{"formula": "orthorhombic Ba2WO5", "sg": "Pnma, No. 62", "xc": "r2SCAN", "mean atomic volume [Å3/atom]": 15.3}
{"formula": "tetragonal CsRhSn4", "sg": "I4/mcm, No. 140", "xc": "r2SCAN", "net magnetization [Bohr magnetons per atom]": 0.00}
{"formula": "Na4LiF5", "sg": "I4/mmm", "xc": "PBE", "computed band gap [eV]": 6.12}
{"formula": "monoclinic bismuth oxyselenide (Bi2O2Se)", "sg": "C2/m, No. 12", "xc": "r2SCAN+rVV10", "mean atomic volume [Å3/atom]": 20.1, "observed": "Bi2O2Se (I4/mmm): volume = 18.49 Å³/atom (diffraction)"}
{"formula": "Zr2O(PO4)2", "sg": "C2/m", "xc": "r2SCAN", "mean atomic volume [Å3/atom]": 13.3, "observed": "Zr2O(PO4)2 (Cmce): volume = 13.06 Å³/atom (diffraction)"}
{"formula": "tetragonal cobalt manganite (CoMn2O4)", "sg": "I41/a, No. 88", "xc": "r2SCAN+U", "mean atomic volume [Å3/atom]": 10.8}
{"formula": "tetragonal ScZrSb", "sg": "I4/mmm, No. 139", "xc": "r2SCAN", "computed band gap [eV]": 0.00}
{"formula": "Li2LuScO4", "sg": "P21/m", "xc": "HSE06", "computed minimum direct band gap [eV]": 6.00}
{"formula": "ZrTi2N3I3", "sg": "Pmmn", "xc": "r2SCAN+rVV10", "ΔHf [eV per atom]": -1.46}
{"formula": "Sr(OH)2·H2O", "sg": "Pc", "xc": "r2SCAN+rVV10", "mean atomic volume [Å3/atom]": 9.4}
{"formula": "trigonal strontium magnesium niobate (Sr3MgNb2O9)", "sg": "P-3m1, No. 164", "xc": "r2SCAN", "mean sound velocity (Debye average) [km/s]": 4.57, "maximum sound velocity over all directions [km/s]": 7.23, "slowest speed of sound in any crystal direction [km/s]": 4.02, "polycrystalline acoustic impedance [MRayl]": 37.9, "amorphous limit of the lattice thermal conductivity at 300 K from the Cahill model [W/m·K]": 1.25}
{"formula": "orthorhombic Hf2BrCl5", "sg": "Amm2, No. 38", "xc": "r2SCAN+rVV10", "ρ [g/cm³]": 4.78, "E_hull (compound itself excluded from the hull) [meV/atom]": 37, "cohesive energy [eV per atom]": 4.61}
{"formula": "orthorhombic Cs2CdGeI6", "sg": "Amm2, No. 38", "xc": "r2SCAN", "mean atomic volume [Å3/atom]": 43.5}
{"formula": "monoclinic boron oxide (B2O3)", "sg": "C2, No. 5", "xc": "r2SCAN", "mean atomic volume [Å3/atom]": 13.3, "observed": "B2O3 (P3121): volume = 9.05 Å³/atom (diffraction)"}
{"formula": "FeVO3", "sg": "Pna21", "xc": "r2SCAN", "net magnetization [Bohr magnetons per atom]": 0.00, "observed": "FeVO3 (phase not stated): saturation moment per atom = 0.03 μB (4.2 K, at 11 kG, weak net moment, vibrating coil magnetometer)"}
{"formula": "Y2ZrC2Cl2", "sg": "R-3m", "xc": "PBE", "ρ [g/cm³]": 4.23, "E_hull (compound itself excluded from the hull) [meV/atom]": 77, "cohesive energy [eV per atom]": 6.03, "electronic DOS g(EF) [per eV per atom]": 0.14}